Calculated properties

Within HSE, CuAl2-type Ta2Ni (space group I4/mcm) is found to have a N(E) within ~0.4 eV of E_F of 0.672 states/eV per atom and a maximum zone-centre vibrational frequency of the computational cell of 351.8 1/cm. Within GGA-PBEsol, GaAlP2 (space group R-3m) (+2% biaxial strain in the (0001) plane) is found to have a strain energy per atom of 8.498 meV per atom and an average in-plane stress (tensile positive) of 3.332 GPa. face-centered cubic palladium ((111) plane strained biaxially by -1.5%) was studied in TPSS, where its volume equals 14.7 Å³/atom. As measured, unstrained Pd (Fm-3m) has a volume of 14.75 Å³/atom (diffraction). Within GW (G0W0 from HSE06), LaSc2InN4 (space group I4/mmm) is found to have a calculated band gap of 1.05 eV. CuAlSSe (space group Cc) was studied in HISS, where its calculated band gap equals 3.29 eV. Within LDA, wurtzite BeO (space group P63mc) (-1.5% biaxial strain in the (11-20) plane) is found to have a volume of 6.6 Å³/atom. In experiments on unstrained BeO (P63mc), the volume is 6.90 Å³/atom (diffraction). Within r²SCAN, Ag2ZnCl4 (space group I-42m) is found to have a harmonic mean of the directional hole effective masses of 1.374 mₑ, a Hill shear modulus of 1.78 GPa, a Hill Young's modulus E_H of 5.09 GPa, a C11 of 13.63 GPa and a C12 of 10.89 GPa. Within GGA-PBEsol, Na2ZnSnSeS3 (space group Cm) (remark: without LO-TO splitting) is found to have a highest optical phonon frequency at Γ of 330 1/cm. ZrVC2 (space group P6_3/mmc) was studied in HSE, where its N(E) within ~0.2 eV of E_F equals 0.367 states/eV per atom. Within GGA-PBEsol, LuZrPSe (space group R3m) is found to have a C13 of 81.80 GPa, a C33 of 186.3 GPa, a C44 of 82.76 GPa, an isotropically averaged Drude plasma energy of 2.284 eV, an intraband plasma energy for polarisation parallel to the basal plane of 2.506 eV and an intraband plasma frequency ω_p (E ∥ c) of 1.758 eV. Y4Zr2CN5 (space group C2/m) was studied in BEEF-vdW, where its formation energy from the elements equals -1.50 eV/atom. As2SSe2 (space group R-3m) ((0001) plane strained biaxially by -3%) was studied in TASK, where its calculated minimum vertical band gap equals 0.812 eV. HfNb2MoO6 (space group R3) was studied in PET-OMat-S (machine-learned potential) (remark: doubtful: it relaxed to a cell whose proportions differ from the given one's by over 8%), where its bulk modulus B equals 177 GPa. Within GGA-PBEsol, ordered Cd0.5Hg0.5S (space group P3m1) ((0001) plane strained biaxially by +2.4%) is found to have a volume of 25.8 Å³/atom. Within PET-OMAD-S (machine-learned potential), TiRhCu2 (space group I4/mmm) is found to have a formation energy from the elements of -0.41 eV/atom. Within HSE06+BSE, thortveitite-type Sc2Ge2O7 (space group C2/m) (+0.75% biaxial strain in the (100) plane) is found to have an E_b (lowest direct exciton) of 0.933 eV, a lowest dipole-allowed exciton energy of 5.445 eV and a n_BSE(589 nm) of 1.954. As measured, unstrained Sc2Ge2O7 (C2/m) has a refractive index of 1.847. Re3Si4 (space group I4/mmm) (at p = 16 GPa) was studied in GGA-PBEsol, where its lowest Γ-point phonon frequency excluding acoustic modes (imaginary reported as negative) equals 84.68 1/cm. MgWS4 (space group P2/c) (-1.5% biaxial strain in the (100) plane) was studied in HSE, where its calculated band gap equals 0.48 eV. Within r²SCAN, Ag2CdSiSeTe3 (space group Cm) ((100) plane strained biaxially by -3.6%) is found to have a lowest Γ-point phonon frequency excluding acoustic modes (imaginary reported as negative) of 16.06 1/cm. Within r²SCAN, Ba4HfSnO8 (space group Cmmm) is found to have an effective mass of electrons of 0.54 mₑ. tribarium diarsenide (space group P-3m1) was studied in PBEsol+D3 (remark: doubtful: it includes the strain energy of another functional's geometry), where its formation energy from the elements equals -1.20 eV/atom. Ti4GaSn (space group P-6m2) (-4.5% biaxial strain in the (11-20) plane) was studied in GGA-PBEsol, where its lowest Γ-point phonon frequency excluding acoustic modes (imaginary reported as negative) equals 93.25 1/cm. YZn2Ga2 (space group I4/mmm) (at p = 1.5 GPa) was studied in vdW-DF3-opt2, where its volume equals 17.5 Å³/atom. NiSi2P3 (space group Imm2) (ε_[100] = +1%, uniaxial) was studied in MACE-MPA-0 (machine-learned potential) (remark: without LO-TO splitting), where its highest optical phonon frequency at Γ equals 387 1/cm. Sr2CdPSb (space group Cmc21) (on the lattice of Sr2CdAsSb) was studied in HSE, where its calculated minimum vertical band gap equals 0.951 eV. Within WC, CrB-type YGe (space group Cmcm) ([010], [100] shear strain component = +3.6%) is found to have a calculated band gap of 0.00 eV. In experiments on unstrained YGe (Cmcm), the band gap is 0 eV (metallic, no gap). Within HSE, W2SO5 (space group P4mm) (+1.5% biaxial strain in the (110) plane, other dimensions held) (remark: doubtful: two programs disagree under PBEsol) is found to have a lowest Γ-point phonon frequency excluding acoustic modes (imaginary reported as negative) of -135.1 1/cm. PdNiGa (space group P4/nmm) was studied in HSE, where its lowest Γ-point phonon frequency excluding acoustic modes (imaginary reported as negative) equals 88.38 1/cm. FeCo3Pd2 (space group P2/m) (at the lattice parameters of FeCo3Ni2) was studied in GGA-PBEsol, where its N(E) within ~0.2 eV of E_F equals 1.015 states/eV per atom, its spin polarization near the Fermi level equals -46.92 % and its maximum site-projected spin moment equals 2.428 μ_B. Within r²SCAN, PbPtS3Se (space group C2/m) (remark: without LO-TO splitting) is found to have a highest optical phonon frequency at Γ of 323 1/cm. Within GGA-PBEsol, Li4CuBr5 (space group R3m) is found to have a volume of 23.7 Å³/atom. Sn2NbTe6 (space group C2/m) was studied in optB86b-vdW (remark: doubtful: it includes the strain energy of another functional's geometry), where its formation energy from the elements equals -0.19 eV/atom.